| formula | space group | case | theory | volume per atom [Å³/atom] | expt. |
|---|---|---|---|---|---|
| PtTe | R-3m, rhombohedral | - | rev-vdW-DF2 | 24 | volume 22.65 Å³/atom (diffraction) |
| Ca2PdAu | Fm-3m | -1% biaxial strain in the (110) plane | SOGGA | 21 | - |
| Pd5SiP | P4/mmm, tetragonal | - | HSE | 14 | - |
| Ti2Rh6B | Fm-3m, cubic | - | PET-MAD-S 1.6 (machine-learned potential) | 13 | - |
| PtCuPTe2 | Cmc2_1, orthorhombic | - | GGA-PBEsol | 21 | - |
| CdHg3ZnS5 | R3m, rhombohedral | under an applied pressure of 1 GPa | LDA | 23 | - |
| RaCaSe2 | R-3m, rhombohedral | - | vdW-DF-cx | 32 | - |
| VW2MoSi8 | Pmmm, orthorhombic | - | GGA-PBEsol | 13 | - |
| ordered Si0.5Sn0.5 | Pmma, orthorhombic | - | vdW-DF2 | 30 | - |
| AgCd2AlTe4 | I-42m | at 3 GPa | LDA | 30 | - |
| MgPb2SnSe2S2 | P2/m | - | GGA-PBEsol | 25 | - |
| W3V2C5 | P-6m2, hexagonal | - | optB86b-vdW | 10 | - |
| vanadium dioxide fluoride | Imma, orthorhombic | - | PET-OMAD-S (machine-learned potential) | 12 | - |
| FrLiMgTeSe | C222_1, orthorhombic | - | r2SCAN+SOC | 32 | - |
| InGa4Sb2P3 | Cm, monoclinic | - | HSE | 25 | - |
| BaRa3Pd2O6 | C2 | - | r2SCAN+rVV10 | 18 | - |
| greenockite (cadmium(II) sulfide) | - | +3% biaxial strain parallel to (0001) | r²SCAN | 26 | unstrained CdS (P63mc): volume 25.12 Å³/atom (diffraction) |
| YCuHfS4 | Imma, orthorhombic | - | PET-OMAD-S (machine-learned potential) | 21 | - |
| ordered Zr0.5Ti0.5Te2 | C2/m, monoclinic | ε_[100] = +2.4%, uniaxial | r2SCAN+D3(BJ) | 29 | - |
| LuIn2Al | P4/mmm, tetragonal | - | r²SCAN | 22 | - |
| C54-titanium disilicide | - | -1.2% biaxial strain parallel to (001) | MS-PBEl | 14 | unstrained TiSi2 (Fddd): volume 14.14 Å³/atom (diffraction) |
| ScPtRhIn | F-43m, cubic | - | SCAN | 17 | - |
| In2Ga3AsP4 | R3m, rhombohedral | - | PET-OMat-S+D3(BJ) (machine-learned potential) | 23 | - |
| W3Al2Si4 | C2, monoclinic | - | r²SCAN | 14 | - |